Simulation summary

monoclinic BLiO4Si (space group Pc)
functional: r²SCAN
ρ: 2.77 g/cm^3
cohesive energy (E_coh): 6.17 eV/atom

rock-salt ClLi (space group Fm-3m)
functional: r²SCAN
theoretical band-gap energy: 7.26 eV
expt.: band gap = 9.4 eV

tetragonal Pb2Rh4Ti5 (space group I4/mmm)
functional: r2SCAN+rVV10
average volume per atom: 17.8 Å³ per atom

WSe2:Nb ([Nb] = 10^20.51 cm⁻³, growth temperature 1100 °C, anion share 0.55)
functional: HSE06 with PBEsol spin-orbit shift
acceptor energy level: 0.139 eV

HfSi3 (space group Cmcm)
functional: PBEsol
ρ: 6.88 g/cm^3
DOS at the Fermi level: 0.23 per eV per atom

rhombohedral Al2Li3P2Sr3 (space group R3m)
functional: r²SCAN
heat of formation: -0.73 eV/atom

orthorhombic Cu4LaPd (space group Cmmm)
functional: r²SCAN
theoretical band-gap energy: 0.00 eV

Sc2CI2 (space group R-3m)
functional: HSE06
theoretical smallest direct gap: 1.91 eV

rhombohedral F6ScTl (space group R-3)
functional: HSE06
theoretical band-gap energy: 5.83 eV

PdSnF8 (space group C2/m), (100) surface
functional: rev-vdW-DF2
E_vac − E_VBM: 9.36 eV

tetragonal Br2Cd2F5Rb3 (space group I4/mmm)
functional: r²SCAN
ρ: 4.69 g/cm^3
energy relative to competing phases: 4 meV/atom
cohesive energy (E_coh): 3.36 eV/atom

SrRuIr2B2 (space group Cmmm), no spin
functional: r²SCAN
heat of formation: -0.47 eV/atom